Computed values

## FeK2O7P2 (No. 113)
r2SCAN+U results
calculated E_g^dir: 3.40 eV

## BaMgPSbSr (No. 36)
r2SCAN+rVV10 results
calculated E_g^dir: 1.10 eV
calculated electronic band gap E_g with SOC included: 0.87 eV

## Al2Mg2N4Sr (No. 8)
r2SCAN results
calculated E_g^dir: 3.22 eV

## LiMoS2 (No. 2)
r2SCAN results
calculated E_g^dir: 1.19 eV

## K3GdSi2O7 (P63/mcm)
r2SCAN results
calculated E_g^dir: 4.18 eV

## Cu2LaO2Te2Y (No. 99)
r2SCAN results
calculated E_g^dir: 1.64 eV
calculated electronic band gap E_g with SOC included: 1.31 eV

## Ca3InP3 (No. 62)
r2SCAN results
calculated E_g^dir: 1.31 eV

## Fe2Mg3O7 (No. 36)
r2SCAN+U results
calculated E_g^dir: 0.55 eV

## rhombohedral ZIS (No. 160)
r2SCAN+rVV10 results
calculated E_g^dir: 0.56 eV
expt.: band gap = 2.86 eV (300 K, direct, allowed, optical)

## As2Fe2K (No. 139)
r2SCAN results
calculated E_g^dir: 0.38 eV

## Al2Si2O7 (C2/c)
r2SCAN results
calculated E_g^dir: 6.07 eV

## ordered Mg0.5Cd0.5Te (No. 6)
r2SCAN+rVV10 results
calculated E_g^dir: 1.72 eV
calculated electronic band gap E_g with SOC included: 1.49 eV

## BaCuO2 (Cmcm)
r2SCAN results
calculated E_g^dir: 1.01 eV

## Bi2La4O9 (No. 1)
r2SCAN results
calculated E_g^dir: 3.08 eV
calculated electronic band gap E_g with SOC included: 2.76 eV

## F3SV (No. 14)
r2SCAN+U results
calculated E_g^dir: 1.02 eV

## MoO3 (molybdenum(VI) oxide) (No. 33)
r2SCAN results
calculated E_g^dir: 2.24 eV
expt.: MoO3 (orthorhombic alpha-MoO3, Pnma): smallest direct gap = 3.2 eV (nanostructure, diffuse reflectance spectroscopy)

## olivine-type beryllium aluminum oxide
r2SCAN results
calculated E_g^dir: 7.35 eV
expt.: band gap = 9.0 eV (single crystal, 300 K, estimate from VUV reflection and luminescence excitation spectra)

## Li2CuP2O7 (lithium copper pyrophosphate) (No. 15)
r2SCAN results
calculated E_g^dir: 2.06 eV

## Ca2HfS4 (No. 65)
r2SCAN results
calculated E_g^dir: 2.08 eV
calculated electronic band gap E_g with SOC included: 2.06 eV

## Ga4MnSe8Zn (No. 81)
r2SCAN+rVV10 results
calculated E_g^dir: 2.00 eV

## Tl2O (thallous oxide) (No. 166)
r2SCAN+rVV10 results
calculated E_g^dir: 0.92 eV
calculated electronic band gap E_g with SOC included: 0.68 eV

## WN2 (tungsten dinitride) (No. 227)
r2SCAN results
calculated E_g^dir: 0.96 eV
calculated electronic band gap E_g with SOC included: 0.91 eV

## Y3Mg2Sb3O14 (R-3m)
r2SCAN results
calculated E_g^dir: 3.90 eV
calculated electronic band gap E_g with SOC included: 3.88 eV

## α-BaO8P2Ti
r2SCAN results
calculated E_g^dir: 3.18 eV